Computed values

Experiment gives unstrained AlCl3 (C2/m) a volume of 22.09 Å³/atom (diffraction). aluminum chloride (space group C2/m, monoclinic) ((001) in-plane biaxial strain of +1.2%) was studied in PET-MAD-S 1.6+D3(BJ) (machine-learned potential), where its mean atomic volume equals 22.5 Å³/atom.
AlBN2 (space group P-62m, hexagonal) (P = 4 GPa) was studied in rev-vdW-DF2, where its mean atomic volume equals 10.2 Å³/atom.
KScAg4O4 (space group I-4m2, tetragonal) was studied in r²SCAN, where its mean atomic volume equals 15.5 Å³/atom.
Within PBE+D3(BJ), CuAlF4 (space group Cmmm, orthorhombic) (P = 0.5 GPa) is found to have a mean atomic volume of 12.0 Å³/atom.
Experiment gives FeCo (Pm-3m) a volume of 11.66 Å³/atom (diffraction). alpha′-FeCo was studied in GGA-PBEsol, where its mean atomic volume equals 11.1 Å³/atom.
InCrO3 (space group R3c, rhombohedral) ((10-10) in-plane biaxial strain of +2%) was studied in MACE-MPA-0 (machine-learned potential), where its mean atomic volume equals 11.8 Å³/atom.
Within r²SCAN, alpha-ditungsten carbide (space group P-3m1, trigonal) ((0001) in-plane biaxial strain of -0.8%) is found to have a mean atomic volume of 12.4 Å³/atom.
WRuN2 (space group P3m1, trigonal) was studied in PET-OMat-S (machine-learned potential), where its mean atomic volume equals 11.5 Å³/atom.